Calculated properties

compound	space group	theory	mean atomic volume [Å^3/atom]	observed
silver tantalate	Pnma	GGA-PBEsol	11.9	AgTaO3 (R3c): volume = 12.10 Å³/atom (diffraction)
Th3UC4	Cmmm	r²SCAN	18.3	-
Ni3Ir2Zn4GeSb	P3m1	r²SCAN	14.1	-
La3CuO2S3	Pnma	r²SCAN	19.3	volume = 19.20 Å³/atom (diffraction)
Fe2Pd3	R-3m	r²SCAN	14.0	-
Cs2CuVTe4	Fddd	r²SCAN+rVV10	37.4	-
LiZn8InSe7S3	P2/m	r²SCAN+rVV10	22.2	-
Fe9Al	P4/nmm	r²SCAN	11.9	-
Ta2Ni3Pd3	P4mm	r²SCAN	13.7	-
HgTe2	P3221	HSEsol	31.3	-
Sc5ZrN4	F222	r²SCAN+rVV10	14.0	-
Sr3Ge2As4	P2/m	r²SCAN	27.3	Sr3Ge2As4 (P21/c): volume = 27.21 Å³/atom (diffraction)
Sc2Hf3Co3Cu2Ge2Sb3	R3m	r²SCANh	17.8	-
Mo9HgB9	Imma	r²SCAN	11.0	-
LiMg2InTe4	Pmn21	r²SCAN+rVV10	33.2	-
CsIn2Te4	C2/m	r²SCAN+rVV10	39.0	-